AM05 run on rutile ruthenia (remark: without LO-TO splitting) finished: top zone-centre optical mode = 709 cm⁻¹; vs expt.: highest zone-centre phonon 715 cm⁻¹ (rutile, B2g, highest of Raman-active modes only, Raman scattering)
BLYP run on chalcopyrite cadmium germanium diarsenide finished: volume per atom = 28 Å3/atom
HSEsol run on thiospinel iron thiochromite finished: volume per atom = 17 Å3/atom; vs expt.: volume 17.83 Å³/atom (diffraction)
rev-vdW-DF2 run on tetragonal Ba3Zr2S7 (space group #136) finished: calculated direct gap E_g^dir = 0.92 eV; vs expt.: band gap 1.28 eV (single crystal, 295 K, photoluminescence peak)
LDA, Reuss's bound, as under hydrostatic pressure run on AgAuTe4 (space group P2/c) finished: incompressibility = 39 GPa; vs expt.: bulk modulus 41.1 GPa (low-pressure monoclinic P2/c, single crystal, 300 K, high-pressure XRD)
vdW-DF2 run on cubanite (CuFe2S3) (space group #62) finished: c33 = 90.6 GPa, c44 = 24.0 GPa, c66 = 16.9 GPa
revPBE+D3 run on tetragonal cadmium diphosphide finished: low-frequency dielectric constant = 11
SCAN run on AlB2-type uranium diboride finished: U spin moment = 0.00 μ_B
LC-ωPBE run on orthorhombic Ba2HgS5 (space group #62), r2SCAN+rVV10 optimized structure finished: calculated direct gap E_g^dir = 7.73 eV
rev-vdW-DF2 run on EuPO4 (space group P21/c) finished: volume per atom = 12 Å3/atom; vs expt.: volume 11.57 Å³/atom (diffraction)
PBE+U run on tetragonal BaMn2Sb2 (space group #139) finished: volume per atom = 30 Å3/atom
HSEsol run on monoclinic gallium monotelluride finished: Debye temperature θ_D = 166 K; vs expt.: Debye temperature 158 K (monoclinic)
rev-vdW-DF2 run on chromium germanium carbide MAX phase (remark: in its own antiferromagnetic order) finished: net spin moment = 0.0 μB/atom
r2SCAN+rVV10 run on layered perovskite SRO214 (space group #139) finished: Ru spin moment = 1.07 μ_B
PBE+D3 run on cubic silicon diphosphate (space group #205) finished: E_form = -2.3 eV per atom
PBE0 run on TlAsSe2 (space group P21/c), on the r2SCAN+rVV10 structure (remark: it relaxed far from the starting structure) finished: calculated direct gap E_g^dir = 2.06 eV
optB86b-vdW run on rhombohedral bismuth iron oxide (space group #161) finished: volume per atom = 12 Å3/atom; vs expt.: volume 12.46 Å³/atom (298 K, diffraction)
vdW-DF-cx run on trigonal SrMn2As2 (space group #164) (remark: in its own antiferromagnetic order) finished: net spin moment = 0.0 μB/atom
r²SCAN run on orthorhombic CsPbI2Br (space group #62) finished: unit cell dimension a = 9.034 angstrom, lattice parameter b = 11.725 angstrom, c-axis length = 8.711 angstrom
r2SCANh run on tetragonal sodium tetrathioantimonate (space group #114) finished: unit cell dimension a = 7.126 angstrom, c-axis length = 7.338 angstrom; vs expt.: a = 7.16, c = 7.291 Å (tetragonal, powder, structural analysis from earlier work)
RPBE run on half-Heusler TiCoSb (space group F-43m) finished: incompressibility = 132 GPa
MACE-MPA-0 (a learned potential that was trained on PBE), at its own relaxed structure and not DFT's run on H3PO4 (space group P21/c) finished: E_form = -1.5 eV per atom; vs expt.: formation enthalpy -1286 kJ/mol, or -1.666 eV/atom (298 K)
AM05 run on rhombohedral thallium bismuth ditelluride (space group #166) finished: E_form = -0.3 eV per atom
HSE06+D3 run on rhombohedral chromic fluoride (space group #167) (remark: D3 may have made this false) finished: unit cell dimension a = 4.985 angstrom, c-axis length = 13.233 angstrom; vs expt.: a = 4.98, c = 13.22 Å (trigonal)
HSE06+D3 run on Ta4AlC3 MAX phase (remark: without LO-TO splitting) finished: top zone-centre optical mode = 763 cm⁻¹; vs expt.: highest zone-centre phonon 685 cm⁻¹ (α, highest Raman-active mode, E1g, Raman spectroscopy)
r2SCAN, corrected for spin-orbit coupling run on orthorhombic Cs2HgSe2 (space group #55) finished: E_form = -1.1 eV per atom
LAK run on hexagonal trilithium nitride (space group #191) finished: E_form = -0.4 eV per atom; vs expt.: formation enthalpy -164 kJ/mol
vdW-DF2 run on matlockite-type bismuth(III) oxyiodide (remark: without LO-TO splitting) finished: top zone-centre optical mode = 397 cm⁻¹
DD-r2SCANH with spin-orbit coupling run on bismuthinite (Bi2S3) (space group Pnma), on the r2SCAN+rVV10 structure finished: calculated direct gap E_g^dir = 1.51 eV; vs expt.: Bi2S3 (Pnma): smallest direct gap 1.7 eV (electrodeposited film)
G0W0 and the Wannier-Mott model, for the lowest exciton, which may be dark or indirect run on Cs2HgSn3Se8 (space group P212121), on the r2SCAN+rVV10 structure (remark: with the binding by the Wannier–Mott model) finished: calculated optical bandgap = 2.19 eV; vs expt.: band gap 1.96 eV (orthorhombic)
r2SCAN+D4 run on rhombohedral Ce15B8N25 (space group #167) finished: Ce spin moment = 0.60 μ_B
BLYP run on tetragonal strontium iron arsenide (space group #139) finished: calculated energy gap = 0.0 eV